Computed values

Q: What does VASP (PBE) give for Ge on Ge at +2.1% strain, with As–Ga pairs (remark: positive if it keeps its carrier in the second material)?
A: The VB offset is -0.377 eV and the ΔE_c is 0.377 eV.

Q: What does r²SCAN give for CdAu5Pt (Cm, no. 8)?
A: The formation energy per atom is -0.10 eV per atom.

Task: estimate the r²SCAN result for Pd3Hf (P6_3/mmc, no. 194).
Answer: crystal density 13.11 g/cm3, E_hull (compound itself excluded from the hull) 32 meV/atom, cohesive energy 5.54 eV per atom and total density of states (TDOS) at E_F 0.32 per eV per atom

Q: What does r²SCAN give for a (001)-oriented surface of ZnBa2 (I4/mmm, no. 139)?
A: The nitrogen adsorption energy E_ads using this trial's XC functional is -0.47 eV.

Q: What does GGA-PBE give for CsRh2Pb6 (P4/mbm)?
A: The crystal density is 9.29 g/cm3, the E_hull (compound itself excluded from the hull) is 20 meV/atom, the cohesive energy is 3.42 eV per atom and the total density of states (TDOS) at E_F is 0.59 per eV per atom.

Q: What does GGA-PBE give for Cu3Sb4S8 (Pm, no. 6)?
A: The cell volume per atom is 22.7 Å3/atom.

Task: estimate the VASP (PBEsol) result for B-doped Si (10^15.3 cm⁻³) grown at 1100 °C.
Answer: log10 of the free hole concentration p in cm⁻³ 16.11, acceptor depth 0.0263 eV and thermodynamic supersaturation -1.54 eV

Q: What does r²SCAN give for PbTh2N (P4/nmm, no. 129)?
A: The cell volume per atom is 25.8 Å3/atom.

Q: What does r²SCAN+rVV10 give for double perovskite MoMgBa2O6?
A: The crystal density is 6.21 g/cm3, the E_hull (compound itself excluded from the hull) is -49 meV/atom and the cohesive energy is 5.90 eV per atom.

Q: What does VASP (PBEsol with hybrid band edges) give for AlN–GaN alloy (2% GaN) doped with Mg to 10^16.2 cm⁻³, grown at 1250 °C, anion share 1 and a hydrogen partial pressure of 10^0 bar, with a post-growth anneal at 1250 °C (remark: hydrogen from H2 or its compound with the anion, whichever gives it the lower chemical potential)?
A: The acceptor depth is 1.20 eV.

Task: estimate the DD-r²SCANH result for CsCl-type potassium chloride.
Answer: computed band gap 8.71 eV
Experimentally, KCl (rock salt, Fm-3m) has a band gap of 8.7 eV (mostly low-temperature values).

Task: estimate the DFT code (r²SCAN) result for +2.5% strained Si(111) with a mixed 2:1 H/SH termination.
Answer: ionization potential 4.92 eV and χ 4.33 eV

Task: estimate the r²SCAN result for alpha-silver gallium oxide.
Answer: bulk elastic modulus 160 GPa
In experiments on it, the bulk modulus is 172 GPa (delafossite, powder, high-pressure X-ray diffraction).

Q: What does HSE06, with the vacuum from r²SCAN+rVV10 give for a (11-20)-oriented surface of ReWScO8 (P3m1, no. 156)?
A: The ionization energy (HSE06) is 8.86 eV and the EA (HSE06) is 4.28 eV.

Q: What does r²SCAN give for ZrIrSn (P-62c)?
A: The crystal density is 11.59 g/cm3, the E_hull (compound itself excluded from the hull) is -159 meV/atom, the cohesive energy is 6.19 eV per atom and the total density of states (TDOS) at E_F is 0.42 per eV per atom.

Q: What does B3LYP-D3(BJ) saddle energies with OrbMol vibrations in transition-state theory and a hole-coating simulation give for SnMe3(NEt2), 250 °C?
A: The common logarithm of the pressure–time product needed to coat the hole, in Pa·s is 1.51.

Q: What does r²SCAN give for Mg2Pt2SnSi (P21/m)?
A: The formation energy per atom is -0.71 eV per atom.

Q: What does r²SCAN+rVV10 give for a (101)-oriented surface of GeNbS (P4/nmm, no. 129)?
A: The surface formation energy is 0.82 J/m².

Q: What does VASP (PBEsol) give for SnS with 10^19.55 sodium dopant atoms per cubic centimetre, synthesized at 550 °C with the anion share set to 1?
A: The log10 of the free hole concentration p in cm⁻³ is 19.91, the compensating charge density (log10 of the value in cm⁻³) is 13.15, the decimal logarithm of the solubility in atoms per cubic centimetre is 20.55 and the thermodynamic supersaturation is -0.338 eV.

Q: What does r²SCAN give for Cu7Cs2Te2Se4 (Cmm2, no. 35)?
A: The crystal density is 6.09 g/cm3, the E_hull (compound itself excluded from the hull) is 22 meV/atom, the cohesive energy is 3.33 eV per atom and the total density of states (TDOS) at E_F is 0.49 per eV per atom.

Task: estimate the r²SCAN result for FeLaSi (P4/nmm, no. 129).
Answer: net spin moment 0.00 Bohr magnetons per atom

Task: estimate the r²SCAN result for AlEuGeH (P3m1, no. 156).
Answer: cell volume per atom 18.1 Å3/atom

Task: estimate the r²SCAN result for TmNdSiO5 (P2_1/c, no. 14) (remark: 4f moments left out).
Answer: net spin moment 0.00 Bohr magnetons per atom

Task: estimate the GGA-PBE result for BaLi2Ge (Pmmn, no. 59).
Answer: crystal density 3.67 g/cm3, E_hull (compound itself excluded from the hull) -17 meV/atom, cohesive energy 2.62 eV per atom and total density of states (TDOS) at E_F 0.12 per eV per atom

Q: What does HSE06+D3 give for Ga2CdSe2S2 (P2_1, no. 4)?
A: The net spin moment is 0.00 Bohr magnetons per atom.

Task: estimate the r²SCAN result for Mo2MnB4 (Immm).
Answer: maximum local magnetic moment 3.22 μ_B, J_s 0.00 T, Fermi-level spin polarization magnitude 0.0 % and energy of the lowest non-ferromagnetic order relative to the ferromagnetic state -99 meV per magnetic atom

Task: estimate the r²SCAN result for β1-ThK2F6.
Answer: formation energy per atom -3.90 eV per atom

Q: What does r²SCAN+rVV10 give for a (110)-oriented surface of BiBa2 (I4/mmm, no. 139) (remark: perhaps lowered by a distortion)?
A: The surface formation energy is 0.44 J/m².

Task: estimate the r²SCAN+rVV10 result for the (100) surface of YbPdBi (F-43m) (another cut).
Answer: surface formation energy 1.13 J/m²

Q: What does r²SCAN give for a H_i center in Mn2ErGe2 (I4/mmm, no. 139) (remark: 4f moments left out)?
A: The E_b of one added H atom is -0.39 eV, the relaxation volume of one H interstitial is 3.5 Å3 and the M_tot(host cell + one H atom) − M_tot(host cell) is 0.00 μ_B.

Q: What does HSE06 give for marcasite-type osmium diphosphide?
A: The bulk modulus K at the HSE06 level is 237 GPa, the G_HSE06 is 179 GPa and the Young's modulus calculated with HSE06 is 430 GPa.

Task: estimate the effective-mass theory with HSE06 parameters and dopant level, in ionisation statistics result for InP containing 2×10¹³ Mg atoms/cm³ and strained by +0.5%.
Answer: dopant freeze-out temperature 40.9 K